PBEsol predicts that InScGaB2N5 (Cm) has a formation energy from the elements of -0.62 eV/atom.

PET-OMAD-S (machine-learned potential) gives Y6InBiO2 (Fm-3m) (remark: without LO-TO splitting) a highest optical phonon frequency at Γ of 417 cm^-1.

mBEEF gives tetragonal perovskite SRO (I4/mcm) (uniaxial strain ε = -2% along [001]) a near-Fermi-level density of states (DOS, window half-width ≈ 0.2 eV) of 0.252 states/eV per atom, a spin polarization around the Fermi energy of -93.72 %, a max. atomic spin moment ms of 1.402 Bohr magnetons, an energy relative to the unstrained structure of 3.864 meV per atom and a tension-positive uniaxial stress of -5.203 GPa. Measurements on unstrained SrRuO3 (Pnma) find an ordered moment of 1.4 μB (for Ru, neutron powder diffraction).

PBEsol gives CaCuTeF (P4/nmm) ((001)-plane biaxial strain: +1.5%) a calculated VBM–CBM gap of 1.69 eV.

HSE06 gives NaCu3TiS4 (P-43m) a calculated minimum vertical band gap of 3.195 eV.

PBEsol gives SrLiBi (P-6m2) (remark: without LO-TO splitting) a highest optical phonon frequency at Γ of 367 cm^-1.

mBEEF predicts that MgGa2Al2 (I4/mmm) has a calculated VBM–CBM gap of 0.00 eV.

PBEsol gives LaPt3B (P4mm) a near-Fermi-level density of states (DOS, window half-width ≈ 0.2 eV) of 0.132 states/eV per atom, an arithmetic mean of the Voigt and Reuss shear moduli of 67.53 GPa, a modulus of elasticity (Hill average) of 180.8 GPa, a stiffness matrix element C11 of 262.6 GPa, a stiffness matrix element C12 of 157.9 GPa and a stiffness matrix element C13 of 141.7 GPa.

HSE06 predicts that HfZrS2Te2 (P-3m1) ((0001)-plane biaxial strain: +0.5%) has a near-Fermi-level density of states (DOS, window half-width ≈ 0.2 eV) of 0.227 states/eV per atom.

PBEsol predicts that BSi2P (I-42d) (8 GPa) has a volume per atom of 14.2 Å^3/atom.

r²SCAN gives CuGaSe2 (P3m1) (remark: without LO-TO splitting) a highest optical phonon frequency at Γ of 277 cm^-1. In the lab, CuGaSe2 (chalcopyrite, I-42d) shows a highest zone-centre phonon of 273 cm⁻¹ (single crystal, E mode, Raman).

Stillinger-Weber (force field) gives Zn6S5Te (P3m1) an arithmetic mean of the Voigt and Reuss shear moduli of 33.73 GPa, a modulus of elasticity (Hill average) of 91.37 GPa, a stiffness matrix element C11 of 178.9 GPa, a stiffness matrix element C12 of 92.51 GPa, a stiffness matrix element C13 of 72.17 GPa and a stiffness matrix element C33 of 129.8 GPa.

HSE06 gives Ni3SnN (Pm-3m) a volume per atom of 11.5 Å^3/atom.

PET-OMAD-S (machine-learned potential) gives Cd6S4TeSe (Cm) a formation energy from the elements of -0.57 eV/atom.

vdW-DF-cx predicts that RhPt (P4/mmm) has a near-Fermi-level density of states (DOS, window half-width ≈ 0.2 eV) of 1.782 states/eV per atom and an average electron speed at the Fermi level of 3.880 10⁵ m/s.

r²SCAN gives AgCoS2 (C2/m) a formation energy from the elements of -0.43 eV/atom.

PET-OMat-S (machine-learned potential) predicts that Al4P3As (Amm2) ((010)-plane biaxial strain: -1.5%) has a mean κ_lat (T = 300 K) of 48.63 W/(m·K) and an average lattice thermal conductivity of the isotopically pure crystal at 300 K of 48.63 W/(m·K).

Stillinger-Weber (force field) gives CdHgZn2Te4 (P-42m) a stiffness matrix element C44 of 19.74 GPa, a polycrystalline Poisson's ratio ν (Hill average) of 0.329, a longitudinal sound velocity vl (polycrystalline) of 3.352 km s⁻¹, a transverse acoustic velocity vT in polycrystalline form of 1.692 km s⁻¹ and a Debye temperature from elastic wave velocities of 179.8 K.

r²SCAN gives Ru3Ni (P-6m2) a volume per atom of 12.9 Å^3/atom.

r²SCAN+D3(BJ)-ATM gives TaNb2WO6 (R3) a volume per atom of 11.2 Å^3/atom.

r²SCAN predicts that ZnHgS2 (P3m1) (lattice fixed to that of ZnHgSe2) (remark: without LO-TO splitting) has a highest optical phonon frequency at Γ of 276 cm^-1.

rMS-RPBEl predicts that Be2PN3 (Cmc2_1) (uniaxial strain ε = +0.75% along [001]) has a volume per atom of 8.0 Å^3/atom.

PBEsol gives Rb2KTcO4 (I-4) (2.5 GPa) a volume per atom of 18.4 Å^3/atom.

HSE06 gives Ag2Bi2SeTe3 (C2/m) a conduction-band effective mass of 0.11 mₑ.

PBEsol predicts that CdZn3STe3 (Amm2) (remark: doubtful) has a static relative permittivity of 11.4.

RS-DDH gives CsInF2Cl2 (P4/mmm) a calculated minimum vertical band gap of 6.717 eV and a median optical excitation energy of 13.99 eV.

HSE06 gives NbAuLi (Cmme) (12 GPa) a calculated VBM–CBM gap of 0.00 eV.

PBEsol predicts that ZnMoN2 (P6_3mc) ((10-10)-plane biaxial strain: +3%) has a near-Fermi-level density of states (DOS, window half-width ≈ 0.2 eV) of 0.057 states/eV per atom, an energy relative to the unstrained structure of 31.59 meV per atom and an avg. in-plane stress (+ = tension) of 15.29 GPa.

PBEsol predicts that zinc-blende ZnS ((111)-plane biaxial strain: -2%) (remark: without LO-TO splitting) has a highest optical phonon frequency at Γ of 293 cm^-1. Measurements on unstrained ZnS (F-43m) find a highest zone-centre phonon of 278 cm⁻¹ (at 16 K, by Raman scattering).

LDA predicts that LaHfP2 (R-3m) has a volume per atom of 20.9 Å^3/atom.

HSE06 predicts that MgGeSb2 (I-42d) (1.5 GPa) has a calculated VBM–CBM gap of 1.13 eV.

HSE06 predicts that Ge3Si11 (R3m) (+2.4% uniaxial deformation along [1-100], cell otherwise fixed) has a calculated minimum vertical band gap of 1.650 eV, an energy relative to the unstrained structure of 6.832 meV per atom and a tension-positive uniaxial stress of 4.347 GPa.